DFT (r2SCAN) run on LaEuZr2N4 (space group R-3m) finished: cell volume per atom = 14 Å^3/atom
DFT (r2SCAN) run on CdCr2Se4 (space group P63mc) finished: cell volume per atom = 22 Å^3/atom; vs experiment: CdCr2Se4 (Fd-3m): volume = 22.12 Å³/atom (diffraction)